Ti7O12 [P-6] | DFT-PBE | volume 8.8 Å³ per atom
RbAgHgTe2 [I-4m2] | HSEsol | volume 31.3 Å³ per atom
VW4C4N [P3m1] | DFT-r2SCAN | volume 10.1 Å³ per atom
PbNbS3 [P2] | DFT-r2SCAN | volume 23.9 Å³ per atom
Eu2MgHfO6 [R3] | DFT-r2SCAN | volume 12.9 Å³ per atom
LuPdAl [P-62m] | DFT-PBE | volume 19.3 Å³ per atom
B2 potassium iodide | DFT-r2SCAN | volume 39.5 Å³ per atom; vs experiment: KI (Fm-3m): volume 43.78 Å³/atom (diffraction)
Mn2CrBr2Cl4 [Pnnm] | r²SCAN+U+rVV10 | volume 23.7 Å³ per atom
LiWN2 [P63/mmc] | DFT-PBE | volume 10.0 Å³ per atom
Mg5Ni2O8 [Immm] | DFT-r2SCAN | volume 9.6 Å³ per atom
MnAs2Se2S2 [C2/c] | r²SCAN+rVV10 | volume 22.7 Å³ per atom
LiY3Br4 [P21/m] | r²SCAN+D4 | volume 26.7 Å³ per atom
OsSbP [P21/c] | r²SCAN+rVV10 | volume 17.9 Å³ per atom
α-calcium chromite | r²SCAN+rVV10 | volume 11.5 Å³ per atom; vs experiment: volume 11.79 Å³/atom (diffraction)
CuInSnSe4 [I-4] | r²SCAN+rVV10 | volume 26.1 Å³ per atom
Li2FeAlO4 [P2/m] | r²SCAN+U | volume 8.6 Å³ per atom